{"compound": "Ca7 O24 Pb1 Ti8", "space_group": "I-4m2", "method": "HSE06", "volume per atom [Å³ per atom]": 11.2}
{"compound": "Al3 Pd1 Ti2", "space_group": "P6_3/mmc", "method": "r2SCAN", "volume per atom [Å³ per atom]": 15.7}
{"compound": "N2 Zn1 Zr1", "space_group": "Pna2_1", "method": "r2SCAN", "volume per atom [Å³ per atom]": 13.6}
{"compound": "Y2ScIn", "space_group": "P21/m", "method": "r2SCAN", "volume per atom [Å³ per atom]": 28.0}
{"compound": "Co3 Mn5", "space_group": "Cmmm", "method": "r2SCAN", "volume per atom [Å³ per atom]": 12.2}
{"compound": "PrCoB", "space_group": "P4/nmm", "method": "r2SCAN+rVV10", "volume per atom [Å³ per atom]": 17.2}
{"compound": "Ca7AlIr16O48", "space_group": "Cm", "method": "r2SCAN", "volume per atom [Å³ per atom]": 12.5}
{"compound": "Ac6 Np1 O12", "space_group": "R-3", "method": "r2SCAN", "volume per atom [Å³ per atom]": 18.2}
{"compound": "Ga7 Gd24 In1 O48", "space_group": "Cm", "method": "r2SCAN", "volume per atom [Å³ per atom]": 13.9}
{"compound": "O4 Se1 Te1", "space_group": "Ima2", "method": "r2SCANh", "volume per atom [Å³ per atom]": 15.7, "measured": "O4 Se1 Te1 (P1): volume 15.14 Å³/atom (diffraction)"}
{"compound": "Au2 Cd1 Se2 Sn1 Te2", "space_group": "C2", "method": "r2SCAN+rVV10", "volume per atom [Å³ per atom]": 29.1}
{"compound": "La4NiIr3", "space_group": "Pmm2", "method": "r2SCAN", "volume per atom [Å³ per atom]": 23.8}
{"compound": "triniobium aluminide", "space_group": "P6_3/mmc", "method": "r2SCAN", "volume per atom [Å³ per atom]": 17.6}
{"compound": "Ca2 Li3 O6 Sb1", "space_group": "Fddd", "method": "HSE06", "volume per atom [Å³ per atom]": 11.7}
{"compound": "Ga3 Ti5", "space_group": "P6_3/mcm", "method": "r2SCAN", "volume per atom [Å³ per atom]": 16.4, "measured": "volume 16.55 Å³/atom (diffraction)"}
{"compound": "Ni4 O8 Pb1", "space_group": "P-1", "method": "r2SCAN", "volume per atom [Å³ per atom]": 12.6}
{"compound": "La3BiO6", "space_group": "P21/m", "method": "HSE06", "volume per atom [Å³ per atom]": 18.4}
{"compound": "S3 Se1 Y4", "space_group": "P6_3/mmc", "method": "r2SCAN", "volume per atom [Å³ per atom]": 21.9}
{"compound": "HoPd2In7", "space_group": "I4/mmm", "method": "r2SCAN", "volume per atom [Å³ per atom]": 22.7}
{"compound": "Hf3 Li1 Se6", "space_group": "P-3m1", "method": "rev-vdW-DF2", "volume per atom [Å³ per atom]": 22.6}
{"compound": "Ga3 Mn2", "space_group": "P4/mmm", "method": "r2SCAN", "volume per atom [Å³ per atom]": 15.1}
{"compound": "SrTi2Bi2O", "space_group": "P4/mmm", "method": "r2SCAN+rVV10", "volume per atom [Å³ per atom]": 22.8}
{"compound": "CdI", "space_group": "P-3m1", "method": "rev-vdW-DF2", "volume per atom [Å³ per atom]": 37.6}
{"compound": "Ag5 Cd5 Li2", "space_group": "P3m1", "method": "r2SCAN+rVV10", "volume per atom [Å³ per atom]": 17.8}